{"formula": "Sr2Bi2O2Se3", "sg": "C2/m", "observed": "Sr2Bi2O2Se3 (P21/c): volume = 24.33 Å³/atom (295 K, diffraction)", "xc": "r²SCAN", "volume [Å³ per atom]": 24.8}
{"formula": "TiNiAl", "sg": "P63/mmc, no. 194", "xc": "MACE-MPA-0 (machine-learned potential)", "volume [Å³ per atom]": 13.9}
{"formula": "In2CH2", "sg": "P-3m1, no. 164", "xc": "PBEsol", "volume [Å³ per atom]": 16.6}
{"formula": "Ag3TaS2Te2", "sg": "C2, no. 5", "xc": "r²SCAN", "volume [Å³ per atom]": 27.5}
{"formula": "γ′-tetracobalt nitride", "case": "+3% biaxial strain in the (111) plane", "xc": "PBEsol", "volume [Å³ per atom]": 10.2}
{"formula": "AlGeO3", "sg": "P-31m", "case": "at 5 GPa", "xc": "PBEsol", "volume [Å³ per atom]": 11.3}
{"formula": "Ti4Cr4C3N", "sg": "I4mm", "xc": "MACE-MPA-0 (machine-learned potential)", "volume [Å³ per atom]": 10.8}
{"formula": "TiGe", "sg": "P213, no. 198", "xc": "r²SCAN", "volume [Å³ per atom]": 16.3}
{"formula": "Cd2Hg2SeTe3", "sg": "Pmm2, no. 25", "xc": "LDA", "volume [Å³ per atom]": 31.6}
{"formula": "Pd4Ge", "sg": "P2/m", "xc": "MACE-MPA-0 (machine-learned potential)", "volume [Å³ per atom]": 16.3}
{"formula": "PtNi2Cu3", "sg": "P-6m2, no. 187", "xc": "PBEsol", "volume [Å³ per atom]": 11.9}
{"formula": "NbRh2Hg", "sg": "I4/mmm, no. 139", "case": "-1% biaxial strain in the (001) plane", "xc": "HSE06", "volume [Å³ per atom]": 15.6}
{"formula": "Au2PdSn", "sg": "R3m", "xc": "PBEsol", "volume [Å³ per atom]": 19.5}
{"formula": "C2MgN2S2", "sg": "P21/c", "xc": "r2SCAN+D3(BJ)", "volume [Å³ per atom]": 17.5}
{"formula": "ordered PbS0.25Se0.75", "sg": "Pmmm, no. 47", "xc": "HSE06", "volume [Å³ per atom]": 28.7}
{"formula": "NaZnSH", "sg": "R-3m", "xc": "HSE06", "volume [Å³ per atom]": 16.9}
{"formula": "Na2Pb2Se3", "sg": "C2/m", "xc": "PET-OMat-S (machine-learned potential)", "volume [Å³ per atom]": 33.6}
{"formula": "W4PdSi5", "sg": "P4/mmm, no. 123", "xc": "r2SCAN+SOC", "volume [Å³ per atom]": 14.0}
{"formula": "LaSc3S4", "sg": "Pm-3m, no. 221", "xc": "PBEsol", "volume [Å³ per atom]": 19.4}
{"formula": "Sc2MnAuC", "sg": "P4/mmm, no. 123", "case": "at 2 GPa", "xc": "MACE-MPA-0 (machine-learned potential)", "remark": "not the ground state", "volume [Å³ per atom]": 15.2}
{"formula": "ZnHfN2", "sg": "R-3m, no. 166", "xc": "LDA", "volume [Å³ per atom]": 13.3}
{"formula": "BaCuO4", "sg": "P-1, no. 2", "xc": "HSE06", "volume [Å³ per atom]": 14.5}
{"formula": "Cu2GaAlS4", "sg": "I-4", "xc": "MS-B86bl", "volume [Å³ per atom]": 18.8}
{"formula": "VNi6Bi", "sg": "P4/mmm", "case": "-1% biaxial strain in the (001) plane", "xc": "SevenNet-0 (machine-learned potential)", "volume [Å³ per atom]": 12.4}